First-principles data

rock-salt ScBi [Fm-3m]; r2SCAN meta-GGA (remark: without LO-TO splitting); highest zone-center phonon frequency: 189 cm-1
Ba2O6TiZr [Fm-3m, No. 225]; GGA-PBEsol (remark: without LO-TO splitting); highest zone-center phonon frequency: 779 cm-1
HfO2 [P42/nmc], at 12 GPa; r2SCAN meta-GGA (remark: without LO-TO splitting); highest zone-center phonon frequency: 724 cm-1; vs measured: HfO2 (monoclinic, P21/c) at ambient pressure: highest zone-centre phonon 774 cm⁻¹ (highest Raman-active mode, Raman spectroscopy)
In2NP [P3m1, No. 156]; GGA-PBEsol (remark: without LO-TO splitting); highest zone-center phonon frequency: 487 cm-1
NiAs-type barium monoxide; GGA-PBE (remark: without LO-TO splitting); highest zone-center phonon frequency: 412 cm-1; vs measured: BaO (Fm-3m): highest zone-centre phonon 146 cm⁻¹ (infrared TO mode)
ordered In0.25Ga0.75Sb [R3m, No. 160], at 4 GPa; PET-OMat-S (machine-learned potential) (remark: without LO-TO splitting); highest zone-center phonon frequency: 227 cm-1
AsBr4Cu [C2/m, No. 12], at 0.5 GPa; PBE+D3(BJ) (remark: without LO-TO splitting); highest zone-center phonon frequency: 223 cm-1
ordered Ge0.375Si0.625 [Amm2, No. 38], (100)-plane biaxial strain: -1%; GGA-PBEsol (remark: without LO-TO splitting); highest zone-center phonon frequency: 496 cm-1
Ga3AlAs4 [I-42m]; PET-OMat-S (machine-learned potential) (remark: without LO-TO splitting); highest zone-center phonon frequency: 343 cm-1
ordered PdGe0.5Si0.5 [Pmn21, No. 31]; SevenNet-l3i5 (machine-learned potential) (remark: without LO-TO splitting); highest zone-center phonon frequency: 326 cm-1
Al3N2P [Imm2]; GGA-PBE (remark: without LO-TO splitting); highest zone-center phonon frequency: 636 cm-1
AsBaLi [P-6m2, No. 187], (0001)-plane biaxial strain: -1.2%; RPBE (remark: without LO-TO splitting); highest zone-center phonon frequency: 381 cm-1
Co3GeRuSi [Pm, No. 6]; SevenNet-0 (machine-learned potential) (remark: without LO-TO splitting); highest zone-center phonon frequency: 396 cm-1
Cl6Rb2W [Fm-3m, No. 225]; PET-OMat-S (machine-learned potential) (remark: without LO-TO splitting); highest zone-center phonon frequency: 329 cm-1; vs measured: highest zone-centre phonon 348 cm⁻¹ (powder, Raman)
zinc tin nitride [R-3m, No. 166]; PET-OMAD-S+D3(BJ) (machine-learned potential) (remark: without LO-TO splitting); highest zone-center phonon frequency: 585 cm-1
ScN [P63/mmc]; DFT-LDA (remark: without LO-TO splitting); highest zone-center phonon frequency: 519 cm-1; vs measured: ScN (Fm-3m): highest zone-centre phonon 340.7 cm⁻¹ (film, spectroscopic ellipsometry)
FH2La [P4/mmm, No. 123]; PET-MAD-S 1.6 (machine-learned potential) (remark: without LO-TO splitting); highest zone-center phonon frequency: 1057 cm-1
ordered Ga0.625Sc0.375N [P3m1, No. 156]; GGA-PBE (remark: without LO-TO splitting); highest zone-center phonon frequency: 686 cm-1
sodium plumbite [C2/c, No. 15]; SevenNet-l3i5 (machine-learned potential) (remark: without LO-TO splitting); highest zone-center phonon frequency: 490 cm-1
RuFe3Si4 [R3], -1% biaxial strain in the (0001) plane; PET-OMat-S (machine-learned potential) (remark: without LO-TO splitting); highest zone-center phonon frequency: 459 cm-1
SiO2 [Fd-3m], +1% biaxial strain in the (111) plane; PET-OMAD-S+D3(BJ) (machine-learned potential) (remark: without LO-TO splitting); highest zone-center phonon frequency: 1171 cm-1; vs measured: unstrained SiO2 (P42/mnm): highest zone-centre phonon 966.2 cm⁻¹ (Raman)
lanthanum yttrium oxide [P3m1, No. 156]; GGA-PBE (remark: without LO-TO splitting); highest zone-center phonon frequency: 479 cm-1
CdO [F-43m], -2% biaxial strain in the (110) plane; DFT-LDA (remark: without LO-TO splitting); highest zone-center phonon frequency: 378 cm-1; vs measured: unstrained CdO (rocksalt, Fm-3m): highest zone-centre phonon 262 cm⁻¹ (infrared measurements)
titanium orthosilicate [P-6m2, No. 187], +1% strain along [11-20], no Poisson relaxation; GGA-PBE (remark: without LO-TO splitting); highest zone-center phonon frequency: 1151 cm-1